Computed values

Formula	Symmetry	System	Functional	Remark	Result	experiment
triclinic C₁₄H₁₈Br₂At₂N₂	P1̄	-	r2SCAN	-	lattice constant a 7.734 Å; lattice constant b 8.406 Å; lattice constant c 8.750 Å; density 2.605 g/cm³; mean distance to the nearest neighbour 1.297 Å; shortest distance from N to its first shell of neighbours 1.352 Å	-
Co7Pt	Fm-3m	-	PBEsol	-	lattice constant a 7.102 Å; density 11.27 g/cm³; mean distance to the nearest neighbour 2.511 Å; shortest distance from Pt to its first shell of neighbours 2.511 Å; longest distance from Pt to its first shell of neighbours 2.511 Å	-
WReSeS₃	-	sheet, uniaxial strain of +2% parallel to the shortest primitive vector	r2SCAN	-	lattice constant a 3.246 Å; lattice constant b 5.599 Å; mean distance to the nearest neighbour 2.407 Å; height between the outermost atoms 3.228 Å; shortest distance from Re to its first shell of neighbours 2.362 Å; longest distance from Re to its first shell of neighbours 2.537 Å	-
monoclinic HgCN₂ (mercury(II) cyanamide)	P2₁/c	(001) in-plane biaxial strain of -1%	r2SCAN+rVV10	-	lattice constant a 5.415 Å; lattice constant b 6.962 Å; lattice constant c 6.726 Å; density 6.673 g/cm³; mean distance to the nearest neighbour 1.443 Å; shortest distance from Hg to its first shell of neighbours 2.108 Å	HgCN2 (P21/c): a = 5.552 Å (diffraction by Liu et al., on the paper's own axes)
Na4ZnAs2	R-3m	-	HSE06	-	lattice constant a 5.100 Å; lattice constant c 25.27 Å; density 2.688 g/cm³; mean distance to the nearest neighbour 2.695 Å	-
orthorhombic FeGa₂	Fddd	-	HSE06	doubtful: two programs disagree under PBEsol	lattice constant a 4.609 Å	-
trigonal Hf₂Ta₂S₅Se₃	P3m1	-	r2SCAN+D3(BJ)	-	lattice constant a 3.542 Å; lattice constant c 24.03 Å; density 7.097 g/cm³; mean distance to the nearest neighbour 2.531 Å; shortest distance from S to its first shell of neighbours 2.490 Å; longest distance from S to its first shell of neighbours 2.505 Å	-
MnFePt2Ni4	Pmm2	+0.8% biaxial strain in the (001) plane	PBEsol	-	lattice constant a 3.652 Å; lattice constant b 3.696 Å; lattice constant c 7.202 Å; density 12.57 g/cm³; mean distance to the nearest neighbour 2.522 Å; shortest distance from Ni to its first shell of neighbours 2.485 Å	-